First-principles data

Calculations on Nb2MoO8 (space group Cmm2) (+3% biaxial strain in the (001) plane) with PET-OMAD-S (machine-learned potential) yield an atomic volume of 14.6 Å³ per atom.

With DFT (PBEsol), we obtain for InYS2 (space group P2) (on the lattice of InBiS2) a ⟨d$_{NN}$⟩ of 2.644 Å and a mean bond length between the Y site and its 2 nearest neighbours of 2.613 Å.

Calculations on Au$_{3}$VO$_{4}$ (space group I$\bar{4}$2m) with DFT (PBEsol) yield an atomic volume of 14.9 Å³ per atom.

Experimentally, Sr2FeWO6 (P21/c) has an ordered moment of 3.86 μB (for Fe, 10 K, neutron powder diffraction). Calculations on Sr2FeWO6 (space group Fm-3m) with DFT (PBEsol) yield a D(E) averaged from about 0.2 eV below to about 0.2 eV above E$_{F}$ of 0.191 states/eV per atom, an electron spin polarization in an energy window around E$_{F}$ of -100 % and a highest spin moment of any atom of 3.623 μ_B.

With PET-OMAD-S (machine-learned potential), we obtain for TaNb$_{2}$WC$_{4}$ (space group R3m) (remark: without LO-TO splitting) an ω$_{max}$(Γ) of 696 1/cm.

With DFT (PBEsol), we obtain for ordered Hg$_{0.5}$Zn$_{0.5}$S$_{0.5}$Se$_{0.5}$ (space group R3m) (ε$_{biax}$ = +3% in the (0001) plane, all other strains zero) (remark: without LO-TO splitting) an ω$_{max}$(Γ) of 251 1/cm.

Calculations on ordered Zn$_{0.25}$Cd$_{0.75}$S$_{0.25}$Te$_{0.75}$ (space group P3m1) with PET-OMat-S (machine-learned potential) yield an arithmetic mean of the Voigt and Reuss shear moduli of 5.91 GPa, a Hill-averaged Young's modulus of 16.86 GPa, a c$_{11}$ of 42.25 GPa, a c$_{12}$ of 40.34 GPa, a c$_{13}$ of 26.26 GPa and a c$_{33}$ of 73.04 GPa.

Calculations on V$_{2}$Co$_{4}$PtGeSi$_{4}$ (space group I4mm) (at p = 2.5 GPa) with DFT (PBEsol) yield a D(E) averaged from about 0.4 eV below to about 0.4 eV above E$_{F}$ of 0.679 states/eV per atom and a highest spin moment of any atom of 0.000 μ_B.

With MACE-MPA-0 (machine-learned potential), we obtain for Na$_{3}$AuS$_{2}$ (space group R32) an E$_{f}$ of -0.74 eV per atom.

Calculations on AgGa$_{4}$AlSe$_{8}$ (space group P$\bar{4}$2m) with PBEsol+D3(BJ) yield a conduction-band effective mass of 0.13 m₀.

When unstrained AlAs (F-43m) is measured, the smallest direct gap is 3.0 eV (300 K). Calculations on wurtzite AlAs (space group P63mc) (+1% uniaxial strain along [0001]) with PBE0@PBE yield a calculated direct gap E$_{g}$,dir of 3.218 eV.

Calculations on CaY2Au2AgIn3 (space group Cm) with PET-MAD-S 1.6 (machine-learned potential) yield a transverse acoustic velocity v$_{T}$ in polycrystalline form of 1.875 km s⁻¹ and a Debye temperature (elastic) of 219.1 K.

Calculations on ScBi (space group Pm$\bar{3}$m) with PET-OMat-S (machine-learned potential) yield an E$_{f}$ of -0.39 eV per atom.

With PET-OMat-S (machine-learned potential), we obtain for Ti$_{5}$AgIn$_{4}$ (space group P4/mmm) a c$_{44}$ of 73.99 GPa, a VRH Poisson's ratio of 0.273, a longitudinal sound speed in the polycrystalline material of 4.754 km s⁻¹, a transverse acoustic velocity v$_{T}$ in polycrystalline form of 2.656 km s⁻¹ and a Debye temperature (elastic) of 330.8 K.

With SevenNet-0 (machine-learned potential), we obtain for Li2SnGeO4 (space group Cm) (remark: without LO-TO splitting) an ω$_{max}$(Γ) of 656 1/cm.

Calculations on TaNbCo3Ni3 (space group Amm2) with PBEsol+SOC yield a calculated E$_{g}$ of 0.00 eV.

With PET-OMAD-S (machine-learned potential), we obtain for ordered Ga$_{0.75}$Al$_{0.25}$P$_{0.625}$Sb$_{0.375}$ (space group R3m) (remark: without LO-TO splitting) an ω$_{max}$(Γ) of 422 1/cm.

With DFT (r2SCAN), we obtain for Cu$_{5}$Zn$_{4}$Al (space group P4/mmm) an atomic volume of 12.5 Å³ per atom.

Experimentally, MnZn (Pm-3m) has a volume of 14.47 Å³/atom (diffraction). With DFT (LDA), we obtain for MnZn (space group P4/mmm) (ferromagnetic alignment) an atomic volume of 11.9 Å³ per atom.

With SevenNet-l3i5 (machine-learned potential), we obtain for Ru3Ge (space group Pm-3m) a longitudinal sound speed in the polycrystalline material of 5.480 km s⁻¹, a transverse acoustic velocity v$_{T}$ in polycrystalline form of 1.645 km s⁻¹ and a Debye temperature (elastic) of 230.2 K.

Calculations on Ti$_{2}$FePdSb$_{2}$ (space group I$\bar{4}$2d) (at p = 2.5 GPa) with PET-OMAD-S (machine-learned potential) yield an atomic volume of 17.5 Å³ per atom.

With MACE-MPA-0 (machine-learned potential), we obtain for CaAg6Ge2 (space group P4/mmm) (on the lattice of CaAg6Sn2) a c$_{44}$ of 16.97 GPa, a VRH Poisson's ratio of 0.333, a longitudinal sound speed in the polycrystalline material of 2.758 km s⁻¹, a transverse acoustic velocity v$_{T}$ in polycrystalline form of 1.380 km s⁻¹ and a Debye temperature (elastic) of 164.2 K.

Calculations on GeCu$_{2}$O$_{4}$ (space group C2/c) (-1% biaxial strain parallel to (110)) with hybrid DFT (HSE06) yield a calculated E$_{g}$ of 3.17 eV.

With MEAM (force field), we obtain for Co$_{3}$Pd$_{5}$ (space group P4/mmm) (-3% biaxial strain parallel to (001)) a strain energy E$_{s}$ of 27.10 meV atom⁻¹ and an avg. in-plane stress (+ = tension) of -10.94 GPa.